First-principles data

When orthorhombic SnPb2Se2Te (Immm) is calculated with r²SCAN, the average volume per atom is 30 Å3/atom.
When tetragonal Cu3Ni (P4/mmm) is calculated with PET-OMat-S (machine-learned potential), the average volume per atom is 11 Å3/atom.
We ran r²SCAN on Au2CuAl (P4/mmm) and found that its average volume per atom is 15 Å3/atom.
We ran WC on rhombohedral GaLaSe2 (R-3m) and found that its average volume per atom is 29 Å3/atom.
When rhombohedral MoLa6O12 (R-3) (2 GPa) is calculated with r²SCAN, the average volume per atom is 16 Å3/atom.
When rhombohedral ZnBaS2 (R-3m) is calculated with HSE06, the average volume per atom is 37 Å3/atom.
We ran MACE-MPA-0+D3(BJ) (machine-learned potential) on N (C2221) (at 1 GPa) and found that its average volume per atom is 20 Å3/atom.
When NiSnIn (Imma) is calculated with PBEsol, the average volume per atom is 20 Å3/atom.
When tetragonal Zn2SnO4 (zinc orthostannate) (I-42m) is calculated with r²SCAN, the average volume per atom is 14 Å3/atom.
We ran PET-OMat-S (machine-learned potential) on cubic Ni3Li (Pm-3m) and found that its average volume per atom is 11 Å3/atom.
We ran MACE-MPA-0 (machine-learned potential) on orthorhombic Cu2CdBaO4 (Cmmm) and found that its average volume per atom is 17 Å3/atom.
We ran vdW-DF3-opt2 on orthorhombic PtAu (Pmmn) and found that its average volume per atom is 16 Å3/atom.
We ran PBEsol on tetragonal HgRb2O2 (I4/mmm) ((110) biaxial strain, ε = -1%) and found that its average volume per atom is 24 Å3/atom. As measured, unstrained HgRb2O2 (I4/mmm) has a volume of 24.39 Å³/atom (diffraction).
We ran MACE-MPA-0 (machine-learned potential) on LaS2 (Pma2) and found that its average volume per atom is 23 Å3/atom. In the lab, LaS2 (Pnma) shows a volume of 22.93 Å³/atom (diffraction).
We ran PET-OMAD-S (machine-learned potential) on perovskite cesium calcium chloride and found that its average volume per atom is 31 Å3/atom.
We ran MACE-MPA-0 (machine-learned potential) on cubic niobium-tin (+1.6% uniaxial deformation along [001]) and found that its average volume per atom is 19 Å3/atom. Experiment gives unstrained Nb3Sn (Pm-3n) a volume of 18.42 Å³/atom (diffraction).